DFT results

Formula & Symmetry & Case & Theory & Result & experiment \\
\hline
trigonal C3 Pt2 Zr4 & No. 164 & - & r²SCAN & density 9.74 g/cm³; energy above competing phases 191 meV/atom; cohesive energy 7.19 eV/atom; states at Fermi level 0.41 per eV per atom & - \\
tetragonal Ge1 Mn4 Si1 & No. 99 & - & r²SCAN & bulk modulus 112 GPa & - \\
monoclinic Bi1 F7 O1 Te1 & No. 4 & - & r2SCAN+rVV10 & depth of the self-trapped electron's level 3.28 eV; electron self-trapping energy 1.53 eV; self-trapping energy of an electron on a metal or metalloid 1.53 eV & - \\
monoclinic Cs1 N2 O2 Sc3 & No. 11 & (001)-oriented surface & r2SCAN+rVV10 & surface energy 0.08 J/m² & - \\
tetragonal Si1 W1 & No. 123 & (104)-oriented surface & r²SCAN & surface energy 2.72 J/m² & - \\
MgMnIrSn & F-43m & - & r²SCAN & calculated band gap 0.00 eV & - \\
tetragonal Ta3 Zr2 & No. 136 & ISPIN = 1 & r²SCAN & volume 19.9 Å³ per atom & - \\
tetragonal Al2 Ru3 Ti6 Zn1 & No. 139 & - & r²SCAN & calculated band gap 0.00 eV & - \\
LuYCu2O4 & R-3m & - & optB86b-vdW & net moment 0.00 μB per atom & - \\
Sc4Si3 & I-43d & - & r2SCAN+rVV10 & net moment 0.00 μB per atom & - \\
tetragonal As2 S2 Si1 Zn3 & No. 115 & - & r²SCAN & bulk modulus 77 GPa & - \\
monoclinic C2 Nb1 Ti2 & No. 15 & (131)-oriented surface & r²SCAN & work function 3.89 eV & - \\
triclinic Cu1 Mg1 Te3 Zn1 & No. 2 & - & r2SCAN+rVV10 & bulk modulus 34 GPa & - \\
tetragonal Hf2 Nb1 Si2 & No. 127 & (310)-oriented surface & r²SCAN & surface energy 2.52 J/m² & - \\
cubic Pd7 Sc1 & No. 225 & (331)-oriented surface & r²SCAN & surface energy 1.75 J/m² & - \\
orthorhombic Ir4 V1 Zn3 & No. 59 & (001)-oriented surface & r²SCAN & work function 4.87 eV & - \\
MgTa6Se3 & I4/mmm & - & r2SCAN+rVV10 & shear modulus 43 GPa; Young's modulus 110 GPa & - \\
monoclinic nickel orthovanadate & No. 14 & - & r2SCAN+U & volume 11.3 Å³ per atom & Ni3V2O8 (Cmce): volume = 10.65 Å³/atom (diffraction) \\
Ba2ZnSe3 & Pnma & - & r2SCAN+rVV10 & volume 29.6 Å³ per atom & - \\
monoclinic Ga2 Ge1 O5 & No. 10 & - & r²SCAN & shear modulus 59 GPa; Young's modulus 152 GPa & - \\
tetragonal Ag7 Bi8 Cs1 F32 & No. 139 & (101)-oriented surface & GGA-PBEsol & surface energy 0.29 J/m² & - \\
rhombohedral Br2 Po2 Sr3 & No. 166 & Rb replacing Sr (Rb_Sr) & r2SCAN+rVV10, against HSE06's band edges & defect's acceptor level, above the valence-band top 0.60 eV; defect's deepest level, from the nearer band edge 0.60 eV; peak energy of the acceptor's emission 1.86 eV; defect's classical barrier to capture 1.92 eV & - \\
orthorhombic Ce1 O16 Th7 & No. 69 & - & r²SCAN & bulk modulus 198 GPa & - \\
hexagonal As1 Li1 Sr1 & No. 194 & - & HSE & calculated band gap 1.90 eV & - \\
monoclinic Cu15 Ir8 O30 Sc7 & No. 12 & - & HSE & calculated band gap 2.77 eV & - \\
orthorhombic Cd2 Se3 Zn1 & No. 62 & Na replacing Cd (Na_Cd) & the study of a defect (r2SCAN+rVV10, against HSE06's band edges, with one trapped carrier's self-interaction removed) & dopant's formation energy in mid-gap 0.42 eV & - \\
Li3Cr2VO6 & C2/m & - & r2SCAN+U & bulk modulus 136 GPa & - \\
Ir4Cu2Ga9 & Cm & no spin & r²SCAN & energy of formation -0.38 eV per atom & - \\
monoclinic La2 Mo1 O6 W1 & No. 14 & - & r2SCAN+U & largest atomic moment 1.65 μB; magnetisation 0.00 T; lead of parallel spins over the best other order -109 meV per magnetic atom & - \\
orthorhombic Ni24 Os1 Ru3 Zn4 & No. 38 & - & r²SCAN & bulk modulus 204 GPa & - \\
tetragonal Be2 F6 Mg1 & No. 96 & - & r²SCAN & density 2.11 g/cm³; energy above competing phases 74 meV/atom; cohesive energy 5.16 eV/atom & - \\
monoclinic Cd1 F2 H6 N2 & No. 5 & - & r2SCAN+D4 & volume 8.1 Å³ per atom & - \\